We ran DFT-r2SCAN on triclinic Nd2As4O9 in P-1, triclinic and found that its formation energy is -2.20 eV atom⁻¹.
When tetragonal CaMn4Al8 intermetallic in I4/mmm, tetragonal is calculated with DFT-r2SCAN, the elongation of the Wulff shape is 1.04, the particle flatness (Wulff model) is 1, the dominant facet family's share of the equilibrium crystal shape (ECS) area is 26 %, the weighted surface energy of the Wulff shape is 1.45 J m-2, the nanoparticle formation energy (size 5 nm) is -0.113 eV atom⁻¹ and the sphericity of the equilibrium crystal shape is 0.97.
We ran DFT-PBEsol on the (21-30) surface of Zr5NiSb3 in P63/mcm (no spin) and found that its workfunction is 4.06 eV.
When orthorhombic ScTi2Pb intermetallic in Cmcm, orthorhombic is calculated with DFT-PBEsol, the weighted surface energy of the Wulff shape is 1.27 J m-2, the dominant facet family's share of the equilibrium crystal shape (ECS) area is 43 %, the particle flatness (Wulff model) is 1.77, the elongation of the Wulff shape is 1, the sphericity of the equilibrium crystal shape is 0.86 and the nanoparticle formation energy (size 5 nm) is -0.056 eV atom⁻¹.
We ran DFT-r2SCAN on monoclinic samarium magnesium palladium oxide Sm2MgPdO6 in P21/c, monoclinic (remark: 4f moments left out) and found that its magnetic moment is 0.00 μB/atom.
When the (1 0 0) surface of cubic ordered In0.75Al0.25Sb in P-43m, cubic is calculated with the study of adsorption in HSE06 (starting from r²SCAN+rVV10's structures), the DFT-HSE06 adsorption energy of atomic oxygen is 0.33 eV.
We ran DFT-r2SCAN on the (1 1 0) surface of triclinic Mn3Fe intermetallic in P1, triclinic and found that its surface formation energy is 1.92 J m-2.
When the (0 2 1) surface of orthorhombic VMo intermetallic in Cmmm, orthorhombic is calculated with DFT-r2SCAN, the surface formation energy is 3.22 J m-2.
When an interstitial S atom in tetragonal ordered CdGe0.5Si0.5P2 in I-4, tetragonal is calculated with r²SCAN, against HSE06's band edges, the donor transition level below the conduction band minimum is 1.81 eV and the deepest defect energy level (above the VBM or below the CBM, whichever is closer) is 0.28 eV.
We ran G0W0 from r²SCAN (with r²SCAN's spin-orbit coupling added) on hexagonal germanium disulfide in P63mc, hexagonal and found that its minimum vertical band gap from one-shot GW with spin-orbit coupling is 1.75 eV and its computed difference between the direct and fundamental band gaps (G0W0+SOC) is 0.41 eV.
When the (0 1 0) surface of monoclinic potassium barium tantalum phosphide K5BaTaP4 in Cc, monoclinic is calculated with DFT-r2SCAN, the ionization potential is 1.93 eV.
When Ta2Cr3Si in P63/mmc is calculated with r²SCAN+rVV10, the modulus of rigidity is 149 GPa and the tensile modulus is 376 GPa.
When hexagonal Pu2In intermetallic in P63/mmc, hexagonal is calculated with DFT-r2SCAN, the magnetic moment is 0.00 μB/atom.
When monoclinic Sc5BSe4 in C2/m, monoclinic is calculated with DFT-r2SCAN, the bulk modulus is 85 GPa.
We ran DFT-r2SCAN on monoclinic hafnium molybdenum nitride Hf5MoN6 in C2/m, monoclinic and found that its modulus of rigidity is 148 GPa and its tensile modulus is 379 GPa.
When the (201) surface of RaTaO2N in P4/mmm is calculated with r²SCAN+rVV10, the ionization potential is 4.32 eV.
When cubic gallium hafnium nitride GaHf3N4 in Pm-3m, cubic is calculated with r²SCAN+rVV10, the volume is 11.4 Å³ per atom.
When the (111) surface of ThPb3 in Pm-3m is calculated with DFT-r2SCAN, the surface formation energy is 0.50 J m-2.
When the (1 2 1) surface of orthorhombic uranium tetraaluminide in Imma, orthorhombic is calculated with DFT-r2SCAN, the surface formation energy is 1.31 J m-2.
We ran DFT-r2SCAN on rhombohedral bismuth magnesium tin oxide Bi2MgSnO6 in R3, rhombohedral and found that its volume is 13.3 Å³ per atom.
When tetragonal lead cadmium zinc selenide PbCd16Zn15Se32 in I-4m2, tetragonal is calculated with DFT-HSE06, the formation energy is -0.78 eV atom⁻¹.
We ran DFT-r2SCAN on the neutral S vacancy in trigonal RbAg2SbS4 in P3221, trigonal (under sulfur-rich conditions) and found that its defect formation enthalpy ΔHf is 0.65 eV.
When monoclinic ScSb7(PO4)8 in Cm, monoclinic is calculated with rev-vdW-DF2, the magnetic moment is 0.00 μB/atom.
We ran an optimally tuned hybrid with spin-orbit coupling on orthorhombic MgCd2Se2S in Cmc21, orthorhombic and found that its computed bandgap energy is 3.09 eV.
We ran HSE06, as a correction to r²SCAN+rVV10 on the (1 0 0) surface of tetragonal CuIn3Sb2Te2 in P-4m2, tetragonal (remark: from the mean of two unlike faces) and found that its IP_HSE06 is 4.94 eV and its HSE06 electron affinity is 4.40 eV.
When orthorhombic ErFe5Al7 intermetallic in Imm2, orthorhombic is calculated with DFT-r2SCAN (remark: 4f moments left out), the largest local moment is 2.67 Bohr magnetons, the μ_0M_s is 0.65 T, the magnitude of the spin polarization at the Fermi level is 22 % and the energy of the lowest non-ferromagnetic order relative to the ferromagnetic state is 15 meV per magnetic atom. Experiment gives ErFe5Al7 (alloy, I4/mmm) a saturation moment per atom of 0.1 μB (2 K, magnetization).
When the (1 0 -2) surface of monoclinic niobium triselenide in P21/m, monoclinic is calculated with r²SCAN+rVV10, the surface formation energy is 0.19 J m-2.
When the (0 0 1) surface of tetragonal Dy3Fe2B2N3 in I4/mmm, tetragonal (spin polarization neglected) is calculated with DFT-r2SCAN, the surface formation energy is 1.20 J m-2.
We ran DFT-r2SCAN on cubic scandium iridium germanide Sc4Ir7Ge6 in Im-3m, cubic and found that its modulus of rigidity is 112 GPa and its tensile modulus is 282 GPa.
When hexagonal YRh3 intermetallic in P63/mmc, hexagonal is calculated with DFT-r2SCAN, the modulus of rigidity is 69 GPa and the tensile modulus is 185 GPa.
When orthorhombic bismuth aluminum oxide Bi3AlO6 in Cmc21, orthorhombic is calculated with DD-RSH-CAM, the bandgap calculated with the DD-RSH-CAM functional is 4.08 eV.
When tetragonal NiRh3Zn4 intermetallic in P4/mmm, tetragonal is calculated with DFT-r2SCAN, the ρ is 10.11 g/cm3, the formation energy ΔEcp relative to the most competing phases is 4 meV atom⁻¹ and the density of states at the Fermi energy is 0.42 per eV per atom.